DFT results

YSc2AlN4 [P2/m] / PET-MAD-S 1.6+D3(BJ) (machine-learned potential) / cell volume per atom 11.4 Å^3/atom
PtPd₃Si₄ [Pm] / DFT-PBE / electronic density of states near the Fermi level (within about 0.2 eV) 0.290 states/eV per atom
BaSrTi2O6 [R3m] / RPBE / calculated energy band gap 2.09 eV [expt.: BaSrTi2O6 (alloy, Pm-3m): band gap 3.46 eV (film, optical absorption edge)]
double perovskite Ba₂ScTaO₆, P4/mmm order with 100% unlike pairs / MACE-MPA-0+D3(BJ) (machine-learned potential) / formation energy from the elements -3.43 eV per atom
Al₅GaAs₄Sb₂ [P1], +1% biaxial strain in the (100) plane / CHGNet 0.3.0 (machine-learned potential) / E(ε) − E(0) 0.671 meV atom⁻¹ / ⟨σ∥⟩ (tension positive) 0.481 GPa
GaAlO3 [Cm], -3% biaxial strain in the (010) plane, other dimensions held / DFT-PBE / calculated energy band gap 3.49 eV [expt.: GaAlO3 (alloy, R-3c): band gap 6.45 eV (film, XPS energy-loss onset)]
W2Ni3Co3 [Amm2] / DFT-PBEsol / electronic density of states near the Fermi level (within about 0.2 eV) 0.785 states/eV per atom
bct tin [I4/mmm], -2.4% biaxial strain in the (110) plane / LAK (remark: doubtful) / E(ε) − E(0) 3.167 meV atom⁻¹
ordered HgS₀.₅Se₀.₅ [P3m1], -3.6% biaxial strain in the (0001) plane, other dimensions held / DFT-PBEsol (remark: without LO-TO splitting) / highest optical phonon frequency at Γ 280 1/cm
MnCo₃ [P4/mmm], -1% biaxial strain in the (001) plane / MEAM (force field) / cell volume per atom 11.2 Å^3/atom
BiSb (bismuth antimonide) [P2₁/m], -3% uniaxial strain along [001] / DFT-PBE / uniaxial stress σ (positive in tension) -2.241 GPa
ZnGeN₂ (zinc germanium nitride) [R3m] / DFT-PBE / K0 145 GPa